First-principles data

formula & symmetry & system & theory & remark & result & expt. \\
\hline
Au$_{10}$CdSn & C2, #5 & - & SevenNet-l3i5 (machine-learned potential) & without LO-TO splitting & highest-frequency Γ mode without LO–TO splitting 139 cm-1 & - \\
HfPt$_6$Si$_6$ & P6/mmm, #191 & - & DFT-PBEsol & - & unit-cell parameter a 5.458 angstrom; cell length c 7.720 angstrom; mass density 12.65 g cm⁻³; mean distance to the closest neighbouring atom 2.492 angstrom; distance from hafnium to the closest atom in its first coordination shell 2.649 angstrom; longest Hf–X distance (X = first-shell neighbor) 2.649 angstrom & - \\
Cu$_3$In$_2$ScO$_6$ & P-3m1, #164 & - & DFT-r2SCAN & doubtful: it includes the strain energy of another functional's geometry & formation enthalpy -1.73 eV/atom & - \\
rhombohedral CrCl$_3$ & - & uniaxial [11-20] strain of -2.25% & rVV10 & - & total magnetic moment per atom 0.75 μB/atom & unstrained CrCl3 (rhombohedral low-temperature phase, R-3): saturation moment per atom 0.75 μB (in a saturating field, 2 K, magnetization) \\
KTaO3 & Pm-3m & -1% biaxial strain in the (001) plane & DFT-r2SCAN & - & average volume per atom 12.6 Å^3/atom & unstrained KTaO3 (Pm-3m): volume 12.69 Å³/atom (298 K, diffraction) \\
HfRhGe & P-62m & -3% biaxial strain in the (0001) plane & DFT-r2SCAN & - & relative change in the (0001) interplanar spacing 3.217 % & - \\
novgorodovaite (CaCH$_2$O$_3$Cl) & - & (001) in-plane biaxial strain of -0.5% & DFT-r2SCAN & doubtful & direction-averaged hole mass m$_h$ (harmonic mean) 2.820 m_0 & - \\
hcp Al & P6$_3$/mmc, #194 & - & EAM (force field) & without LO-TO splitting & highest-frequency Γ mode without LO–TO splitting 275 cm-1 & - \\
IrAsS & Pmn2$_1$, #31 & - & BLYP & - & direction-averaged hole mass m$_h$ (harmonic mean) 0.469 m_0 & - \\
YInN$_2$ & Cm, #8 & (010) in-plane biaxial strain of +1.2% & PET-MAD-S 1.6+D3(BJ) (machine-learned potential) & - & strain energy 4.326 meV atom⁻¹; mean in-plane normal stress in the tension-positive convention 4.137 GPa & - \\
PbHgTe$_2$ & P3m1, #156 & - & rVV10 & without LO-TO splitting & highest-frequency Γ mode without LO–TO splitting 127 cm-1 & - \\
Ni3GeSi2 & Pm & - & DFT-PBEsol & - & DOS within ~0.4 eV of E$_F$ 0.312 states/eV per atom & - \\
PdS$_2$ & P-3m1, #164 & - & PBE+D3(BJ) & doubtful & mean Fermi speed 4.256 10⁵ m/s & - \\
CaZrPd$_4$Bi$_2$ & R-3m, #166 & external pressure of 4 GPa & vdW-DF-cx & - & DOS within ~0.2 eV of E$_F$ 0.252 states/eV per atom & - \\
ordered ScGa$_{0.5}$Al$_{0.5}$O$_3$ & R3, #146 & - & DFT-r2SCAN & - & formation enthalpy -3.20 eV/atom & - \\
ordered In$_{0.5}$GaAl$_{0.5}$O$_3$ & R3, #146 & uniaxial [11-20] strain of -2% & DFT-PBEsol & doubtful & direction-averaged hole mass m$_h$ (harmonic mean) 1.532 m_0 & - \\
MgPbSSe & R3m, #160 & - & PET-OMAD-S (machine-learned potential) & without LO-TO splitting & highest-frequency Γ mode without LO–TO splitting 232 cm-1 & - \\
LiBS2 & P3m1 & +1% uniaxial strain along [0001] & DFT-r2SCAN & - & conduction-band effective mass 0.39 m_0 & - \\
Al$_3$P$_2$As & P3m1, #156 & uniaxial [1-100] strain of +1.5% & DFT-PBEsol & - & strain energy 1.717 meV atom⁻¹; uniaxial stress σ (positive in tension) 1.753 GPa & - \\
ordered Hf$_{0.25}$Ti$_{0.75}$O$_2$ & Cm, #8 & - & r²SCAN+rVV10 & doubtful & conduction-band effective mass 2.57 m_0 & - \\
CuInW2O8 & C2/c & - & DFT-PBEsol & - & average volume per atom 11.5 Å^3/atom & volume 11.68 Å³/atom (diffraction) \\
GaB2N2P & P3m1 & - & DFT-PBEsol & - & average volume per atom 9.7 Å^3/atom & - \\
zinc-blende GaSb & - & - & PBE0 & - & calculated direct gap E$_g$,dir 1.283 eV & band gap 0.68 eV (300 K) \\
Ga$_4$B$_2$N$_3$As$_3$ & Cm, #8 & - & DFT-PBEsol & - & DOS within ~0.4 eV of E$_F$ 0.213 states/eV per atom & - \\